{"compound": "Mg2Ge3O8", "space_group": "C2/m", "method": "HSE06 hybrid DFT", "computed E_g (direct) [eV]": 3.51, "computed SOC-corrected band gap [eV]": 3.49}
{"compound": "Zr3SnO8", "space_group": "P-43m", "method": "HSE06 hybrid DFT", "computed E_g (direct) [eV]": 5.87, "computed SOC-corrected band gap [eV]": 5.82, "crystallographic density D_x [g/cc]": 6.47, "formation energy ΔE_cp relative to the most competing phases [meV per atom]": 55}
{"compound": "B1 MgS", "method": "HSE06 hybrid DFT", "computed E_g (direct) [eV]": 4.82}
{"compound": "MgNb2O6", "space_group": "Pbcn", "method": "HSE06 hybrid DFT", "computed E_g (direct) [eV]": 5.20, "computed SOC-corrected band gap [eV]": 5.20, "observed": "optical gap = 4.2 eV (single crystal, 15 K, optical absorption edge)"}
{"compound": "Ca(N3)2", "space_group": "Fddd", "method": "HSE06 hybrid DFT", "computed E_g (direct) [eV]": 4.78, "crystallographic density D_x [g/cc]": 2.19, "formation energy ΔE_cp relative to the most competing phases [meV per atom]": 136, "observed": "density = 2.2 g/cm³"}
{"compound": "Os2Sn3", "space_group": "Pbcn", "method": "HSE06 hybrid DFT", "computed E_g (direct) [eV]": 0.69}
{"compound": "ordered As2Se1.5S1.5", "space_group": "Pmc21", "method": "HSE06+D3", "computed E_g (direct) [eV]": 1.32, "computed SOC-corrected band gap [eV]": 1.21, "crystallographic density D_x [g/cc]": 4.92, "formation energy ΔE_cp relative to the most competing phases [meV per atom]": 47, "observed": "As2Se1.5S1.5 (amorphous): optical gap = 2.0 eV, density = 3.92 g/cm³"}
{"compound": "CeVO4Cl", "space_group": "C2/m", "method": "r2SCAN+U", "computed E_g (direct) [eV]": 1.43, "computed SOC-corrected band gap [eV]": 1.27}
{"compound": "monoclinic WO3", "space_group": "P21/c", "method": "r2SCAN meta-GGA", "computed E_g (direct) [eV]": 2.04, "observed": "smallest direct gap = 3.5 eV (direct optical gap, photoelectrochemical)"}
{"compound": "Li2GeO3", "space_group": "Cmc21", "method": "HSE06 hybrid DFT", "computed E_g (direct) [eV]": 5.72, "observed": "optical gap = 6.0 eV"}
{"compound": "BiSbTe3", "space_group": "Pnma", "method": "HSE06+D3", "computed E_g (direct) [eV]": 0.84, "crystallographic density D_x [g/cc]": 7.60, "formation energy ΔE_cp relative to the most competing phases [meV per atom]": 37}
{"compound": "TlV2Cl8", "space_group": "P-1", "method": "HSE06 hybrid DFT", "computed E_g (direct) [eV]": 0.20}
{"compound": "PtGeSe", "space_group": "Pca21", "method": "HSE06 hybrid DFT", "computed E_g (direct) [eV]": 1.48}
{"compound": "AgCuIn2Se4", "space_group": "I-4", "method": "HSE06 hybrid DFT", "computed E_g (direct) [eV]": 0.82, "observed": "AgCuIn2Se4 (alloy, I-42d): band gap = 1.14 eV (film, optical absorption)"}
{"compound": "CuIn2PSe2", "space_group": "I-4m2", "method": "HSE06 hybrid DFT", "computed E_g (direct) [eV]": 0.82}
{"compound": "Cd4MnTe5", "space_group": "I-4", "method": "HSE06 hybrid DFT", "computed E_g (direct) [eV]": 1.87, "observed": "Cd0.8Mn0.2Te (alloy, F-43m): band gap = 1.9 eV (0 K, band-edge photoluminescence)"}